Formula & Symmetry & Case & Theory & Result & experiment \\
\hline
CuBe3AlO5 & R3m & - & r2SCAN+U & shear modulus 120 GPa; modulus of elasticity 303 GPa & - \\
YBiZrO5 & R3m & - & DFT-HSE06 & calculated E$_g$ 4.2 eV & - \\
ThIrSb & P-62m & - & DFT-r2SCAN & theoretical density 13.01 g/cm^3; energy relative to competing phases 165 meV atom⁻¹; atomisation energy per atom 6.09 eV atom⁻¹; D(E$_F$) 0.50 per eV per atom & - \\
Si2(CN2)N2 & C2 & - & r2SCAN+rVV10 & formation energy per atom -0.8 eV atom⁻¹ & - \\
RhTe & P63/mmc & - & vdW-DF-cx & atomic volume 20 Å³ per atom & volume = 19.51 Å³/atom (diffraction) \\
Al1 Fe2 Ni1 Te2 & P6$_3$/mmc & - & DFT-r2SCAN & calculated E$_g$ 0.0 eV & - \\
orthorhombic AgAlO$_2$ & - & - & r2SCAN+rVV10, without spin-orbit coupling, over all directions & effective mass of electrons 0.39 m_e & - \\
rutile MgF2 & P42/mnm & - & DFT-r2SCAN & theoretical density 3.18 g/cm^3; energy relative to competing phases -3803 meV atom⁻¹; atomisation energy per atom 4.99 eV atom⁻¹ & density = 3.18 g/cm³ (Irtran-1), cohesive energy = 4.91 eV per atom (heats of formation) \\
As2 Be4 Te1 & I-4m2 & - & DFT-HSE06 & calculated lowest direct bandgap 1.70 eV & - \\
As1 Hg1 P3 & P3m1 & - & DFT-r2SCAN & electronic dielectric permittivity ε$_{el}$ (r2SCAN meta-GGA) 12.72 & - \\
Mn1 O5 Ti2 & C2/c & - & DFT-r2SCAN & formation energy per atom -3.0 eV atom⁻¹ & - \\
S2 Se1 Zr1 & P2$_1$/m & - & r2SCAN+rVV10 & atomic volume 22 Å³ per atom & - \\
CdP2 & I4122 & temperature: 300 & r2SCAN+rVV10 & largest principal value of the r2SCAN BTE lattice thermal conductivity tensor at 300 K 7.52 W m-1 K-1; mean κ$_{lat}$ at 300 K with no phonon–isotope scattering (r2SCAN phonon BTE) 5.63 W m-1 K-1; fractional four-phonon contribution to the inverse lifetime of heat-carrying phonons at 300 K from Boltzmann transport theory at the r2SCAN level 9.0 %; κ-weighted median phonon MFP (r2SCAN, BTE, 300 K) 102.3 nm; lattice thermal conductivity κ$_a$ at 300 K from r2SCAN BTE calculations 4.55 W m-1 K-1; lattice thermal conductivity along the b axis at 300 K (BTE, r2SCAN) 4.55 W m-1 K-1 & CdP2 (P43212): thermal conductivity = 15 W/(m K) (single crystal, 300 K) \\
Bi3SbS6 & Pc & - & r2SCAN+rVV10 & calculated E$_g$ 0.5 eV & - \\
CdIn2GeP4 & I-42m & temperature: 300 & Boltzmann equation in PET-MAD, on a structure that the potential relaxed and DFT didn't & off-diagonal share of the lattice thermal conductivity at 300 K in an MLIP-based BTE calculation 0.29 %; four-phonon scattering fraction for heat-carrying phonons at 300 K (BTE, MLIP) 15.1 %; MLIP-BTE mean free path Λ$_{50}$ at 50% thermal conductivity accumulation at 300 K 390.0 nm; a-axis lattice thermal conductivity at 300 K (BTE, machine-learned potential) 19.96 W m-1 K-1; b-axis lattice thermal conductivity at 300 K (machine-learned interatomic potential, phonon BTE) 19.96 W m-1 K-1; lattice thermal conductivity along [001] at 300 K obtained by solving the BTE with MLIP force constants 18.16 W m-1 K-1 & - \\
C1 Co2 & Pnnm & - & DFT-r2SCAN & atomic volume 9 Å³ per atom & volume = 9.38 Å³/atom (diffraction) \\